Simulation summary

HgZnSe2 (No. 8), -0.75% uniaxial strain parallel to [11-20] | BEEF-vdW | volume: 27.7 Å³ per atom
Sc2MnCuSn4 (No. 38) | DFT-PBEsol | volume: 19.8 Å³ per atom
Mn2IrCo2PdGa2 (No. 115), at 2 GPa | DFT-r2SCAN | volume: 12.9 Å³ per atom
CaLaPt2Si4 (No. 38) | DFT-HSE06 | volume: 19.1 Å³ per atom
ZrTi5C4 (No. 156) | DFT-PBEsol | volume: 12.6 Å³ per atom
Mg2Ta2O7 (No. 12), -1% uniaxial strain parallel to [100] | DFT-PBEsol | volume: 13.5 Å³ per atom
CoPdPt6Ni6 (Cm) | DFT-PBEsol | volume: 13.0 Å³ per atom
CdSe (No. 194) | DFT-HSE06 | volume: 23.3 Å³ per atom [experimental value: CdSe (P63mc): volume = 28.05 Å³/atom (diffraction)]
ScIrNiGa (P63mc) | DFT-PBEsol | volume: 15.2 Å³ per atom
VW7 (No. 123) | PET-OMat-S (machine-learned potential) | volume: 15.8 Å³ per atom
C6H4S4 (No. 2), at 2 GPa | r²SCAN+D3(BJ) | volume: 12.6 Å³ per atom [experimental value: C6H4S4 (P-1) at ambient pressure: volume = 14.46 Å³/atom (100 K, diffraction)]
RuPt4NiGe4 (No. 38) | HSE12s | volume: 15.1 Å³ per atom
C4H10N2O4 (No. 19) | r²SCAN+D3(BJ) | volume: 7.7 Å³ per atom [experimental value: volume = 8.11 Å³/atom (diffraction)]
Cu2HgSnSSe3 (Cm) | DFT-r2SCAN | volume: 23.8 Å³ per atom
HgS (No. 160) | DFT-r2SCAN | volume: 26.2 Å³ per atom [experimental value: HgS (F-43m): volume = 25.05 Å³/atom (diffraction)]
Lu9Al3SO2 (No. 164) | DFT-PBEsol | volume: 20.3 Å³ per atom
Cr5Al (No. 12) | DFT-PBEsol | volume: 11.6 Å³ per atom
V7Rh (No. 139) | DFT-PBEsol | volume: 12.9 Å³ per atom
Sb4As2SeS2 (No. 1), ordered Cm structure | PET-OMAD-S (machine-learned potential) | volume: 26.6 Å³ per atom
KVS2O8 (No. 12) | SevenNet-l3i5 (machine-learned potential) | volume: 14.7 Å³ per atom
Y3TaO7 (No. 63), (010) in-plane biaxial strain of -1% | DFT-r2SCAN | volume: 13.0 Å³ per atom [experimental value: unstrained Y3TaO7 (C2221): volume = 13.17 Å³/atom (diffraction)]
Pt3AuZn4 (P4/mmm) | BEEF-vdW | volume: 15.4 Å³ per atom
C10H6S2 (No. 2), at 0.5 GPa | rVV10 | volume: 10.7 Å³ per atom [experimental value: C10H6S2 (P-1) at ambient pressure: volume = 11.80 Å³/atom (298 K, diffraction)]
Sc5Ag4In (No. 123), (001) in-plane biaxial strain of +2.25% | SevenNet-l3i5 (machine-learned potential) | volume: 21.2 Å³ per atom
Os4Rh5 (No. 139) | PET-OMat-S (machine-learned potential) | volume: 14.2 Å³ per atom
C5H3I2N (Fmm2) | HSE06+D3 | volume: 17.1 Å³ per atom [experimental value: volume = 16.30 Å³/atom (148 K, diffraction)]
Zn4HgSeTe4 (I4mm) | DFT (LDA) | volume: 23.9 Å³ per atom
HfNb2MoC4 (No. 12) | DFT (LDA) | volume: 10.8 Å³ per atom
RhCo2Ni8 (No. 12), (010) in-plane biaxial strain of -2.4% | PET-OMat-S (machine-learned potential) | volume: 10.9 Å³ per atom
Li3MgRe2Pd18 (No. 107) | DFT-r2SCAN | volume: 14.6 Å³ per atom
ScAgV2O7 (No. 5) | DFT-r2SCAN | volume: 13.7 Å³ per atom
AlGaS2Se (No. 36), (010) in-plane biaxial strain of -1.6% | r²SCAN+D3(BJ) | volume: 20.1 Å³ per atom